* ordered In$_{0.25}$Ga$_{0.75}$Te (P3m1), point defect S$_{\mathrm{Te}}$ (site 2 of 4), 1 in every 16 substituted: PBE+D3(BJ) lattice constant a 4.113 Å, lattice constant c 16.70 Å, mean distance from the doped site to its 3 nearest neighbours 2.554 Å, change in volume per atom -1.565 %
* P$_{2}$TaV (Imm2): PET-OMat-S (machine-learned potential) (remark: without LO-TO splitting) highest zone-center phonon 384 cm⁻¹
* C54 Al$_{2}$Ru, point defect Li$_{\mathrm{i}}^{0}$, aluminum-rich, 24 atoms/cell: WC (remark: doubtful: it includes the strain energy of another functional's geometry) formation energy 4.61 eV
* B2 MnNi (Pm$\bar{3}$m): GGA-PBEsol lattice constant a 2.869 Å, density 7.986 g/cm³, mean distance to the nearest neighbour 2.485 Å, shortest distance between two atoms 2.485 Å; vs observed: a = 2.98 Å (diffraction)
* AlGaO$_{5}$Si (Pc): MACE-MPA-0 (machine-learned potential) volume 11.6 Å³ per atom
* ordered SnS$_{1.25}$Se$_{0.75}$ (Cm), free-standing 2D crystal, 2L: PBE+D3(BJ) (remark: doubtful) ionization energy 6.02 eV
* YFe2Si2 (I4/mmm): GGA-PBEsol density of states within about 0.2 eV of the Fermi level 0.886 states/eV per atom
* Al$_{5}$CuW$_{2}$ (P4/mmm), point defect Ge$_{\mathrm{Al}}$ (next to 6 Al, 2 Cu and 4 W), 1 in every 20 substituted: GGA-PBE density of states within about 0.4 eV of the Fermi level 0.203 states/eV per atom